{"compound": "R8 Ge", "measured": "Ge (Fd-3m): volume 22.64 Å³/atom (298 K, diffraction)", "method": "GFN1-xTB (tight binding)", "cell volume per atom [Å³ per atom]": 22.4}
{"compound": "Al2GaB3N6", "space_group": "Amm2", "system": "at 1 GPa", "method": "LDA", "cell volume per atom [Å³ per atom]": 10.7}
{"compound": "MoTiN2", "space_group": "Pmm2", "method": "PBEsol", "cell volume per atom [Å³ per atom]": 9.6}
{"compound": "HgCdAsBr", "space_group": "R3m", "method": "PET-OMat-S+D3(BJ) (machine-learned potential)", "cell volume per atom [Å³ per atom]": 31.5}
{"compound": "SnGeTe2", "space_group": "Pmn21", "system": "at 4 GPa", "method": "rev-vdW-DF2", "cell volume per atom [Å³ per atom]": 26.9}
{"compound": "Hf3TiS8", "space_group": "I-42m", "system": "at 3 GPa", "method": "PBEsol", "cell volume per atom [Å³ per atom]": 19.1}
{"compound": "TiCaO2Cl2", "space_group": "Pmm2", "method": "PBE+D3(BJ)", "cell volume per atom [Å³ per atom]": 18.3}
{"compound": "Ca2NdIn", "space_group": "Fm-3m", "method": "MACE-MPA-0 (machine-learned potential)", "cell volume per atom [Å³ per atom]": 31.2}